Calculated properties

In experiments on unstrained ZnTe (F-43m), the band gap is 2.28 eV (298 K).
Q: What does PBE give for sphalerite ZnTe (+1% biaxial strain in the (111) plane, other dimensions held)?
A: The calculated energy gap is 1.25 eV.

Experiment gives NaInO2 (R-3m) an optical gap of 3.85 eV (from a Tauc plot, at an unstated temperature, by diffuse reflectance, on a powder).
Task: estimate the LDA result for NaInO₂ (space group #166) (+1% uniaxial strain along [0001], other dimensions held).
Answer: calculated energy gap 2.06 eV

Experimentally, CaS (Fm-3m) has a band gap of 4.4 eV.
Q: What does PBE give for rock-salt CaS?
A: The calculated energy gap is 2.38 eV.

When CsCl (CsCl type, Pm-3m) is measured, the band gap is 8.3 eV (mostly low-temperature values).
Task: estimate the GW (G0W0 from PBEsol) result for rock-salt CsCl (space group #225).
Answer: calculated energy gap 7.53 eV

Measurements on BeTe (F-43m) find a band gap of 2.8 eV (zinc blende, 300 K, indirect, optical reflection).
Q: What does PBE0@PBE give for B3 BeTe?
A: The calculated energy gap is 3.24 eV.

Experimentally, BP (F-43m) has a band gap of 2.0 eV (298 K).
Task: estimate the HSE03 result for zinc-blende BP.
Answer: calculated energy gap 1.76 eV

Q: What does HSE06@PBE give for HfSnO₄ (space group #109)?
A: The calculated energy gap is 4.06 eV.

Measurements on CdS (F-43m) find a band gap of 2.42 eV (sphalerite, 298 K).
Task: estimate the HSE06@PBE result for zinc-blende CdS (space group F-43m).
Answer: calculated energy gap 2.03 eV